Computed values

At the DFT-PBE level, Sr2CaTi2O7 in I4mm shows a lattice constant a of 3.921 Å, a lattice constant c of 20.15 Å, a density of 4.535 g/cm³, a mean distance to the nearest neighbour of 2.096 Å, a shortest distance from Sr to its first shell of neighbours of 2.391 Å and a longest distance from Sr to its first shell of neighbours of 2.802 Å. At the PBE+U level, CdVF5 in Cmcm shows a lattice constant a of 3.966 Å, a lattice constant b of 10.59 Å and a lattice constant c of 10.13 Å. According to DFT-PBE, trigonal Sc2BiLaO6 in P3m1, No. 156 (pressure: 7.5 GPa) has a lattice constant a of 3.617 Å, a lattice constant c of 11.62 Å, a density of 6.732 g/cm³, a mean distance to the nearest neighbour of 2.189 Å, a shortest distance from La to its first shell of neighbours of 2.293 Å and a longest distance from La to its first shell of neighbours of 2.481 Å. At the DFT-PBE level, SiGe in P3m1 (-1% uniaxial strain along [1-100]) shows a lattice constant a of 3.935 Å, a lattice constant c of 13.00 Å, a density of 3.814 g/cm³, a mean distance to the nearest neighbour of 2.401 Å, a shortest distance from Si to its first shell of neighbours of 2.357 Å and a longest distance from Si to its first shell of neighbours of 2.444 Å. According to DFT-PBEsol, monoclinic Al2Ga3P4As in Cm, No. 8 (under uniaxial strain of +3% in the [001] direction) has a lattice constant a of 12.93 Å, a lattice constant b of 3.866 Å, a lattice constant c of 9.799 Å, a density of 3.633 g/cm³, a mean distance to the nearest neighbour of 2.376 Å and a shortest distance from P to its first shell of neighbours of 2.359 Å. As measured, Cs2LiIrC6N6 (Fm-3m) has a = 10.72 Å (diffraction). According to DFT-PBEsol, Cs2LiIrC6N6 in Fm-3m has a lattice constant a of 10.68 Å, a density of 3.382 g/cm³, a mean distance to the nearest neighbour of 1.616 Å, a shortest distance from C to its first shell of neighbours of 1.173 Å and a longest distance from C to its first shell of neighbours of 1.173 Å. According to DFT-PBEsol, monoclinic Sn2GeSi5 in Cm, No. 8 (under uniaxial strain of +2.4% in the [001] direction) has a lattice constant a of 8.022 Å, a lattice constant b of 8.078 Å, a lattice constant c of 5.880 Å, a density of 3.926 g/cm³, a mean distance to the nearest neighbour of 2.450 Å and a shortest distance from Sn to its first shell of neighbours of 2.560 Å. According to DFT-PBEsol, tetragonal Ni3Pt3Fe2 in P-4m2, No. 115 has a lattice constant a of 3.677 Å, a lattice constant c of 7.444 Å, a density of 14.41 g/cm³, a mean distance to the nearest neighbour of 2.569 Å, a shortest distance from Pt to its first shell of neighbours of 2.552 Å and a longest distance from Pt to its first shell of neighbours of 2.681 Å. At the DFT-PBEsol level, trigonal MoHf2CN2 in P3m1, No. 156 ((0001) biaxial strain, ε = -1%) shows a lattice constant a of 3.140 Å, a lattice constant c of 7.728 Å, a density of 12.40 g/cm³, a mean distance to the nearest neighbour of 2.176 Å, a shortest distance from N to its first shell of neighbours of 2.149 Å and a longest distance from N to its first shell of neighbours of 2.302 Å. According to DFT-PBEsol, tetragonal AlInCu2Te4 in I-4, No. 82 (under uniaxial strain of +1.2% in the [110] direction) has a lattice constant a of 6.121 Å, a lattice constant c of 12.07 Å, a density of 5.726 g/cm³, a mean distance to the nearest neighbour of 2.595 Å, a shortest distance from Te to its first shell of neighbours of 2.549 Å and a longest distance from Te to its first shell of neighbours of 2.803 Å. According to PBE+U, orthorhombic FePdRb3O4 in Cmcm, No. 63 has a lattice constant a of 6.503 Å, a lattice constant b of 9.963 Å and a lattice constant c of 11.33 Å. According to DFT-PBEsol, rhombohedral Li2HCl in R-3m, No. 166 (under uniaxial strain of +1% in the [1-100] direction) has a lattice constant a of 3.349 Å, a lattice constant c of 15.92 Å, a density of 1.633 g/cm³, a mean distance to the nearest neighbour of 2.282 Å, a shortest distance from H to its first shell of neighbours of 2.230 Å and a longest distance from H to its first shell of neighbours of 2.284 Å. At the DFT-PBE level, monoclinic GeSi2N4 in Pm, No. 6 shows a lattice constant a of 7.807 Å, a lattice constant b of 2.987 Å, a lattice constant c of 7.818 Å, a density of 3.879 g/cm³, a mean distance to the nearest neighbour of 1.764 Å and a β of the conventional cell of 119.8 °. In the lab, ZnFe2O4 (franklinite, Fd-3m) shows a density of 5.32 g/cm³. In the lab, ZnFe2O4 (spinel, Fd-3m) shows a = 8.416 Å. According to DFT-PBEsol, spinel ZnFe2O4 in Fd-3m (no spin) has a lattice constant a of 8.078 Å, a density of 6.074 g/cm³ and a mean distance to the nearest neighbour of 1.920 Å. At the DFT-PBE level, monoclinic Zn4CdMg3O8 in Pm, No. 6 (pressure: 3 GPa) shows a lattice constant a of 5.269 Å, a lattice constant b of 6.649 Å, a lattice constant c of 5.712 Å, a density of 4.770 g/cm³, a mean distance to the nearest neighbour of 1.985 Å and a shortest distance from O to its first shell of neighbours of 1.939 Å. According to rev-vdW-DF2, monoclinic MoWSe2Te2 in Cm, No. 8 (under uniaxial strain of +1.2% in the [010] direction) has a lattice constant a of 27.99 Å, a lattice constant b of 3.458 Å, a lattice constant c of 5.886 Å, a density of 8.260 g/cm³, a mean distance to the nearest neighbour of 2.605 Å and a shortest distance from Mo to its first shell of neighbours of 2.540 Å. At the DFT (LDA) level, Cd2Zn3S3Se2 in R3m shows a lattice constant a of 3.950 Å, a lattice constant c of 48.83 Å, a density of 5.098 g/cm³, a mean distance to the nearest neighbour of 2.398 Å, a shortest distance from Zn to its first shell of neighbours of 2.285 Å and a longest distance from Zn to its first shell of neighbours of 2.420 Å. According to DFT-PBE, orthorhombic ZnCuS2 in Pmc21, No. 26 has a lattice constant a of 3.727 Å, a lattice constant b of 6.505 Å, a lattice constant c of 6.268 Å, a density of 4.219 g/cm³, a mean distance to the nearest neighbour of 2.290 Å and a shortest distance from S to its first shell of neighbours of 2.271 Å. Measurements on La2Si3N4O3 (P-421m) find a = 7.89, c = 5.11 Å. At the DFT-PBE level, melilite-type La2Si3N4O3 shows a lattice constant a of 7.828 Å, a lattice constant c of 5.166 Å, a density of 4.890 g/cm³ and a mean distance to the nearest neighbour of 1.827 Å. At the DFT-PBE level, orthorhombic In5P4As in Imm2, No. 44 (under uniaxial strain of +3% in the [010] direction) shows a lattice constant a of 4.247 Å, a lattice constant b of 21.87 Å, a lattice constant c of 5.903 Å, a density of 4.682 g/cm³, a mean distance to the nearest neighbour of 2.598 Å and a shortest distance from P to its first shell of neighbours of 2.589 Å. According to DFT-PBEsol, tetragonal MoW3O12 in I4mm, No. 107 ((001) biaxial strain, ε = +1.2%) has a lattice constant a of 7.615 Å, a lattice constant c of 7.802 Å, a density of 6.163 g/cm³, a mean distance to the nearest neighbour of 1.839 Å, a shortest distance from Mo to its first shell of neighbours of 1.742 Å and a longest distance from Mo to its first shell of neighbours of 1.912 Å. According to DFT-PBE, CeZr3 in Pm-3m has a lattice constant a of 4.605 Å, a density of 7.034 g/cm³ and a mean distance to the nearest neighbour of 3.256 Å. At the PBE+D3(BJ) level, AuInSSe in R3m shows a lattice constant a of 4.192 Å, a lattice constant c of 20.27 Å, a density of 6.830 g/cm³ and a mean distance to the nearest neighbour of 2.496 Å. At the DFT-PBEsol level, rhombohedral LiAgCl2 in R-3m, No. 166 (under uniaxial strain of -1% in the [0001] direction) shows a lattice constant a of 3.741 Å, a lattice constant c of 18.29 Å, a density of 4.173 g/cm³, a mean distance to the nearest neighbour of 2.610 Å, a shortest distance from Ag to its first shell of neighbours of 2.716 Å and a longest distance from Ag to its first shell of neighbours of 2.716 Å.